Simulation summary

Compound & Symmetry & Case & Theory & Remark & Highest Γ-point phonon frequency [cm-1] & measured \\
\hline
MgHgSeTe & R3m & -4.5% uniaxial strain along [1-100], other dimensions held & MACE-MPA-0 (machine-learned potential) & without LO-TO splitting & 244 & - \\
fluorite-type SrCl2 & Fm-3m & - & DFT-PBEsol & without LO-TO splitting & 180 & - \\
Al8 Co6 Cu1 Pt1 & Pmmm & - & SevenNet-l3i5 (machine-learned potential) & without LO-TO splitting & 394 & - \\
Ga3 N8 Sc2 Y3 & Cm & - & PET-OMat-S (machine-learned potential) & without LO-TO splitting & 678 & - \\
rock salt AgCl & Fm$\bar{3}$m & - & PET-OMAD-S (machine-learned potential) & without LO-TO splitting & 117 & highest zone-centre phonon 105 cm⁻¹ (290 K, far-infrared reflection) \\
Ge2 Hf1 O8 V1 & C222 & - & MACE-MPA-0 (machine-learned potential) & without LO-TO splitting & 763 & - \\
B1 N1 & P$\bar{6}$m2 & (0001) plane strained biaxially by +3% & rev-vdW-DF2 & without LO-TO splitting & 1187 & unstrained B1 N1 (hexagonal, AA' stacking, P63/mmc): highest zone-centre phonon 1367 cm⁻¹ (infrared spectroscopy) \\
delafossite CuRhO2 & R-3m & +3.6% biaxial strain in the (0001) plane & DFT-PBE & without LO-TO splitting & 663 & - \\
Si2N2O & Cmc21 & +2.4% biaxial strain in the (010) plane & DFT-PBEsol & without LO-TO splitting & 1017 & - \\
ordered Mg$_{0.5}$Zn$_{0.5}$O & R$\bar{3}$m & +2% axial strain in the [0001] direction & DFT-r2SCAN & without LO-TO splitting & 629 & - \\
CaF2-type CoSi$_2$ & - & - & DFT-r2SCAN & without LO-TO splitting & 348 & - \\
rock-salt HfN & Fm-3m & - & RPBE & without LO-TO splitting & 474 & - \\